| compound | space group | case | functional | remark | result | experiment |
|---|---|---|---|---|---|---|
| monoclinic RuBiSe | #14 | - | PBEsol | - | shear sound speed (polycrystalline) 2.653 km s⁻¹; elastic Debye temperature θD 319.3 K | - |
| Pt2Al3 | I4/mmm | - | rev-vdW-DF2 | - | near-Fermi-level density of states (DOS, window half-width ≈ 0.2 eV) 0.247 states/eV per atom | - |
| AgTlO2 | C2/m | - | r2SCAN | - | near-Fermi-level density of states (DOS, window half-width ≈ 0.4 eV) 0.245 states/eV per atom | - |
| ThCr2Si2-type SrCo₂Si₂ | - | - | HSE06 | - | minimum optical phonon frequency ω_min at the Γ point (imaginary modes negative) 154.5 cm⁻¹ | - |
| tetragonal CuMnAs | #129 | -3% biaxial strain in the (001) plane | BLYP | not the ground state | near-Fermi-level density of states (DOS, window half-width ≈ 0.2 eV) 0.692 states/eV per atom; DOS spin polarization near EF -18.90 %; maximum atom-resolved spin moment 2.307 μ_B | CuMnAs (tetragonal Cu2Sb type, P4/nmm): ordered moment = 3.6 μB (film, for Mn, 300 K, neutron diffraction) |
| vacancy-ordered double perovskite cesium hexabromozirconate | - | - | PET-OMat-S (machine-learned potential) | - | minimum optical phonon frequency ω_min at the Γ point (imaginary modes negative) 17.92 cm⁻¹ | - |
| LaTaAs2 | R-3m | - | MACE-MPA-0 (machine-learned potential) | - | c44 84.99 GPa; ν (Hill average) 0.273; longitudinal sound velocity vl (polycrystalline) 4.297 km s⁻¹; shear sound speed (polycrystalline) 2.402 km s⁻¹; elastic Debye temperature θD 281.7 K | - |
| CsMgBeF5 | P1 | - | r2SCAN | - | ΔHf -3.45 eV per atom | - |
| cubic AuCaBi | - | - | PBEsol+SOC | - | ΔHf -0.73 eV per atom | - |
| tetragonal GaAlN₂ | #129 | +4.5% shear strain between [110] and [001] | r2SCAN | - | theoretical energy band gap 2.41 eV | - |
| C2H3AgClN | P21/m | at 4.5 GPa | r2SCAN | - | theoretical energy band gap 3.18 eV | - |
| hexagonal TaNbCN | #187 | - | r2SCAN | - | near-Fermi-level density of states (DOS, window half-width ≈ 0.2 eV) 0.490 states/eV per atom | - |